| Formula | Space group | Case | Functional | Remark | Highest Γ-point phonon frequency [cm^-1] | observed |
|---|---|---|---|---|---|---|
| LaPdSn | P-62m | uniaxial [11-20] strain of +1.5% | r2SCAN meta-GGA | without LO-TO splitting | 166 | - |
| CdTiSeO6 | P312 | - | MACE-MPA-0 (machine-learned potential) | without LO-TO splitting | 655 | - |
| Ag3VS2Te2 | Cmm2 | - | DFT (PBEsol) | without LO-TO splitting | 403 | - |
| RbYTe2 | R3m | - | DFT (PBEsol) | without LO-TO splitting | 182 | - |
| In3Al2As5 | R3m | +4.5% axial strain along [0001] at fixed cross-section | MACE-MPA-0 (machine-learned potential) | without LO-TO splitting | 308 | - |
| BaGeF4 | Amm2 | - | PET-MAD-S 1.6 (machine-learned potential) | without LO-TO splitting | 406 | - |
| pyrite FeS2 | Pa-3 | at 5 GPa | DFT (PBEsol) | without LO-TO splitting | 460 | FeS2 (pyrite, cubic, Pa-3) at ambient pressure: highest zone-centre phonon 430 cm⁻¹ (single crystal, 300 K, micro-Raman) |
| Rb2CaI3Cl | Immm | - | r2SCAN meta-GGA | without LO-TO splitting | 285 | - |